{"formula": "tetragonal CN₂Nb₂V", "sg": "I4/mmm, tetragonal", "case": "(110)-oriented surface, 4.3 Å thick", "xc": "DFT-r2SCAN", "calculated band gap Eg [eV]": 0.00}
{"formula": "CuPt-ordered AlAs₂Ga", "case": "(112̄0)-oriented surface, 6.0 Å thick", "xc": "DFT-PBE", "IP [eV]": 5.16}
{"formula": "zinc-blende GaN", "sg": "F-43m", "experiment": "band gap = 3.3 eV (zincblende, low temperature)", "xc": "DFT-PBE", "calculated Eg^dir [eV]": 1.567}
{"formula": "tetragonal C₄Hf₃Ta", "sg": "P4/mmm, tetragonal", "xc": "DFT-PBEsol", "N(E) within ~0.4 eV of EF [states/eV per atom]": 0.209}
{"formula": "cubic In₂LiRu", "sg": "Fm3̄m, cubic", "case": "(110)-oriented surface, 4.5 Å thick", "xc": "DFT-PBEsol", "N(E) within ~0.2 eV of EF [states/eV per atom]": 0.615}
{"formula": "trigonal AlCTaTi", "sg": "P3̄m1, trigonal", "case": "(112̄0)-oriented surface, 6.2 Å thick", "xc": "SevenNet-l3i5 (machine-learned potential)", "γ_surf [J/m²]": 2.21}
{"formula": "anti-CdCl2-type cesium monoxide", "case": "point defect F_O, +2% equibiaxial strain parallel to (0001), F doping level 25%", "xc": "DFT-PBEsol", "remark": "doubtful", "total magnetic moment per cell [μB]": 0.125, "largest local spin magnetic moment μ_spin [μB]": 0.001}
{"formula": "BaPtAs", "sg": "P213", "xc": "PET-OMat-S (machine-learned potential)", "volume per atom [Å^3/atom]": 26.6}
{"formula": "orthorhombic CGe₄Si₃Sn₂", "sg": "Imm2, orthorhombic", "case": "(010)-oriented surface, 4.0 Å thick", "xc": "DFT-PBE", "γ_surf [J/m²]": 0.66}
{"formula": "Mn2CoNi", "sg": "P4/mmm", "xc": "MACE-MPA-0 (machine-learned potential)", "volume per atom [Å^3/atom]": 12.3}
{"formula": "cubic BaSrTi₂O₆ (BST 50/50)", "sg": "Fm3̄m, cubic", "experiment": "Ba0.5Sr0.5TiO3 (alloy, Pm-3m): optical gap = 3.2 eV (film, spin-coated at 8000 rpm on Si(100), annealed 850 C, reflectance Tauc plot)", "xc": "DFT-PBEsol", "calculated band gap Eg [eV]": 1.83}
{"formula": "orthorhombic perovskite scandium orthoaluminate", "case": "(001)-oriented surface, 5.0 Å thick", "xc": "DFT (LDA)", "E_vac − E_CBM [eV]": 3.03}
{"formula": "cubic perovskite KMnF3", "sg": "Pm-3m", "experiment": "ordered moment = 5 μB (perovskite, for Mn)", "xc": "DFT-r2SCAN", "largest local spin magnetic moment μ_spin [μB]": 4.562}
{"formula": "tetragonal CuLaSb₂", "sg": "P4/nmm, tetragonal", "case": "point defect V_La×, 32 atoms per supercell, pure elements as reference", "xc": "DFT-r2SCAN", "remark": "doubtful: it includes the strain energy of another functional's geometry", "energy of formation [eV]": 4.43}
{"formula": "monoclinic Hf₄N₅Zr", "sg": "C2/m, monoclinic", "xc": "DFT-PBEsol", "unit-cell edge length a [Å]": 5.510, "b-axis length [Å]": 3.183, "lattice parameter c [Å]": 13.15}
{"formula": "trigonal CoI₂ (cobalt diiodide)", "sg": "P3̄m1, trigonal", "case": "nanosheet, 4-layer stack", "xc": "LDA (VWN)", "net magnetic moment μ [μB per atom]": 0.34}
{"formula": "Ag3Sb", "sg": "Pm-3m", "experiment": "Ag3Sb (Pmm2): volume = 18.93 Å³/atom (diffraction)", "xc": "PET-OMat-S (machine-learned potential)", "volume per atom [Å^3/atom]": 19.7}
{"formula": "trigonal N₃Sc₂Y", "sg": "P3̄m1, trigonal", "case": "(101̄0)-oriented surface, 11.3 Å thick", "xc": "DFT-PBE", "remark": "doubtful: it includes the strain energy of another functional's geometry", "γ_surf [J/m²]": 2.99}
{"formula": "wurtzite zinc(II) sulfide", "sg": "P6₃mc, hexagonal", "case": "(101̄0)-oriented surface, 16.4 Å thick", "xc": "PBE+D3", "remark": "doubtful: it includes the strain energy of another functional's geometry", "γ_surf [J/m²]": 0.65}
{"formula": "orthorhombic Au₂NiPd₂Pt₃", "sg": "Fmm2, orthorhombic", "xc": "revPBE", "remark": "doubtful: the average over energy may be far from the value at the Fermi level itself, and can even change the other way", "N(E) within ~0.4 eV of EF [states/eV per atom]": 1.221, "electron spin polarization in an energy window around EF [%]": -32.57}
{"formula": "MgZnBr4", "sg": "C2/m", "case": "sheet, 3 layers", "xc": "PBE+D3(BJ)", "IP [eV]": 7.09}
{"formula": "hexagonal CaGeHgSb₂", "sg": "P6̄m2, hexagonal", "xc": "optB88-vdW", "remark": "doubtful: it relaxed to a cell whose proportions differ from the given one's by over 8%", "N(E) within ~0.4 eV of EF [states/eV per atom]": 0.481}
{"formula": "orthorhombic GeSi₂Sn", "sg": "Pmm2, orthorhombic", "case": "point defect Sb_Si (next to 4 Sn), 1/12 substitution", "xc": "DFT-r2SCAN", "calculated maximum gap around the Fermi energy [eV]": 0.231, "calculated energy gap between occupied and unoccupied states [eV]": 0.000}
{"formula": "trigonal Cl₂MoP₂W", "sg": "P3m1, trigonal", "case": "point defect V_P× (next to 3 Mo), 24 atoms/cell", "xc": "PBE+D3(BJ)", "remark": "doubtful", "total magnetic moment per cell [μB]": 0.235, "largest local spin magnetic moment μ_spin [μB]": 0.064}
{"formula": "tetragonal KAuF₄ (potassium tetrafluoroaurate(III))", "sg": "I4/mcm, tetragonal", "case": "point defect Au_K×, 24 atoms per supercell, pure elements as reference", "xc": "DFT-PBE", "energy of formation [eV]": 6.03}
{"formula": "orthorhombic Al₂AsBP₂", "sg": "Imm2, orthorhombic", "xc": "DFT-PBEsol", "volume per atom [Å^3/atom]": 18.0}
{"formula": "tetragonal C (carbon)", "sg": "I4₁/amd, tetragonal", "case": "point defect Hᵢ×, (001)-oriented, in-plane biaxial strain of -1%, supercell size 32 atoms", "xc": "DFT-PBEsol", "maximum host-atom displacement Δr_max [Å]": 0.358}
{"formula": "trigonal HfN₃Ti₂", "sg": "P3̄m1, trigonal", "case": "point defect V_Ti×, 24 atoms per supercell, pure elements as reference", "xc": "DFT-PBE", "energy of formation [eV]": 3.09}
{"formula": "titania(B)", "case": "(001)-oriented surface, 6.3 Å thick", "experiment": "TiO2 (phase not stated): electron affinity = 4.1 eV (from conduction band minimum versus vacuum)", "xc": "DFT-PBEsol", "E_vac − E_CBM [eV]": 4.37}
{"formula": "t-zirconium oxide", "case": "(100)-oriented surface, 7.2 Å thick", "experiment": "ZrO2 (tetragonal, P42/nmc): mean surface energy = 0.9 J/m² (nanostructure, surface enthalpy, nanocrystalline samples, area from XRD crystallite size, oxide melt solution calorimetry)", "xc": "DFT-PBEsol", "γ_surf [J/m²]": 1.11}
{"formula": "Heusler Ag₂InLi", "case": "point defect V_In×, 32 atoms/cell", "xc": "DFT-r2SCAN", "average outward breathing displacement of the defect's nearest neighbours [Å]": -0.229, "maximum host-atom displacement Δr_max [Å]": 0.229}
{"formula": "orthorhombic Cd₄S₃Te", "sg": "Pmm2, orthorhombic", "xc": "DFT-PBEsol", "compression modulus [GPa]": 56}